DFT results

Formula & Symmetry & Case & Method & Result & measured \\
\hline
Fr2TeS2 & Cmc21 & - & HSE06 hybrid DFT & a 8.056 Å; b 11.65 Å; unit-cell parameter c 8.489 Å; density 5.315 g cm⁻³; ⟨dNN⟩ 2.897 Å; closest atom–atom distance 2.390 Å & - \\
Al4Pd5Ta & P4/mmm & - & r2SCAN meta-GGA & a 2.969 Å; unit-cell parameter c 16.52 Å; density 9.361 g cm⁻³; ⟨dNN⟩ 2.644 Å; closest atom–atom distance 2.600 Å & - \\
V2Nb4TaN7 & P-6m2 & carbon substitutional on nitrogen (site 2 of 4), C doping level: 3.57% & r2SCAN meta-GGA & a 2.903 Å; unit-cell parameter c 19.65 Å; average distance from the impurity site to the 6 nearest atoms 2.211 Å; lattice volume change on a per-atom basis 0.175 % & - \\
TeSe2 & R-3m & - & HSE06+D3 & a 3.912 Å; unit-cell parameter c 37.55 Å; density 5.717 g cm⁻³; ⟨dNN⟩ 2.791 Å; average spacing between neighboring layers 6.258 Å & - \\
β1-Cu3Al & Fm-3m & Au substituting for Al, 1 in 8 & r2SCAN meta-GGA & a 5.804 Å; average distance from the impurity site to the 8 nearest atoms 2.573 Å; lattice volume change on a per-atom basis 1.156 % & - \\
TiSn2O4 & P4_2/mbc & - & r2SCAN meta-GGA & a 8.534 Å; unit-cell parameter c 5.922 Å & a = 8.492, c = 5.923 Å (X-ray diffraction) \\
Ba3CaSe4 & Cmmm & As substituting for Se (next to 5 Ba and 1 Ca), 1 in 16 & HSE06 hybrid DFT & a 9.204 Å; b 12.97 Å; unit-cell parameter c 4.567 Å; average distance from the impurity site to the 6 nearest atoms 3.270 Å; lattice volume change on a per-atom basis 0.307 % & - \\
InBi2Se4Cl & C2/m & - & DFT (PBEsol) & a 12.78 Å; b 4.040 Å; unit-cell parameter c 8.755 Å & - \\
TiPdNi4 & F-43m & - & r2SCAN meta-GGA & a 6.592 Å & - \\
K2SCl4Br2 & I4/m & - & HSE06 hybrid DFT & a 7.089 Å; unit-cell parameter c 10.20 Å; density 2.668 g cm⁻³; ⟨dNN⟩ 2.575 Å; closest atom–atom distance 2.302 Å & - \\
Hf2Se3 & R-3 & - & r2SCAN meta-GGA & a 6.475 Å; unit-cell parameter c 18.84 Å & - \\
ZnCu2Sr2O2Se2 & I4/mmm & arsenic substitutional on selenium, As doping level: 25% & r2SCAN meta-GGA & a 4.049 Å; unit-cell parameter c 18.51 Å; average distance from the impurity site to the 4 nearest atoms 2.410 Å; lattice volume change on a per-atom basis 0.281 % & - \\
SnAg2BeS4 & I-4 & - & HSE06 hybrid DFT & a 5.742 Å; unit-cell parameter c 10.34 Å; density 4.594 g cm⁻³; ⟨dNN⟩ 2.269 Å; closest atom–atom distance 2.118 Å & - \\
AuNb3 & Pm-3n & yttrium substitutional on niobium, on 1 of 24 sublattice sites & r2SCAN meta-GGA & a 5.245 Å; average distance from the impurity site to the 14 nearest atoms 3.112 Å; lattice volume change on a per-atom basis 1.589 % & - \\
wurtzite GaAs & P63mc & Pd substituting for Ga, 1 in 18 & r2SCAN meta-GGA & a 3.991 Å; unit-cell parameter c 6.598 Å; average distance from the impurity site to the 4 nearest atoms 2.442 Å; lattice volume change on a per-atom basis 0.032 % & - \\
HfZr2TiSe8 & P3m1 & P substituting for Se (site 7 of 8), 1 in 32 & r2SCAN+D3(BJ) & a 3.719 Å; unit-cell parameter c 24.25 Å; average distance from the impurity site to the 3 nearest atoms 2.537 Å; lattice volume change on a per-atom basis -1.398 % & - \\
RuTiSr3O7 & I4mm & - & r2SCAN meta-GGA & a 3.906 Å; unit-cell parameter c 20.44 Å & - \\
Co4Zr3Mg & C2/m & - & r2SCAN meta-GGA & a 7.723 Å; b 4.451 Å; unit-cell parameter c 7.737 Å; density 7.071 g cm⁻³; ⟨dNN⟩ 2.689 Å; average distance d_avg from Co to the 8 nearest atoms 2.733 Å & - \\
Ag2NaKI4 & I222 & - & r2SCAN meta-GGA & a 7.987 Å; b 8.511 Å; unit-cell parameter c 9.013 Å; density 4.258 g cm⁻³; ⟨dNN⟩ 2.846 Å; average distance d_avg from Na to the 4 nearest atoms 3.071 Å & - \\
VAl12 & Im-3 & Hg substituting for Al, 1 in 24 & r2SCAN meta-GGA & a 7.558 Å; average distance from the impurity site to the 11 nearest atoms 2.880 Å; lattice volume change on a per-atom basis 1.299 % & - \\
HgI2Cl & P1 & - & r2SCAN+D3(BJ) & a 6.744 Å; b 7.147 Å; unit-cell parameter c 7.341 Å & - \\
AgPdO2 & P2/m & - & r2SCAN meta-GGA & a 6.203 Å; b 3.025 Å; unit-cell parameter c 6.348 Å; density 7.734 g cm⁻³; ⟨dNN⟩ 2.048 Å; cell angle beta (conventional cell) 117.4 ° & - \\
InHg2CuSe4 & Cm & - & r2SCAN meta-GGA & a 15.75 Å; b 4.228 Å; unit-cell parameter c 7.298 Å & - \\
Al4GaAs4Sb & F222 & boron substitutional on aluminum (next to 2 As and 2 Sb), on 1 of 12 sublattice sites & HSE06 hybrid DFT & a 4.042 Å; unit-cell parameter c 28.55 Å; average distance from the impurity site to the 4 nearest atoms 2.231 Å; lattice volume change on a per-atom basis -3.125 % & - \\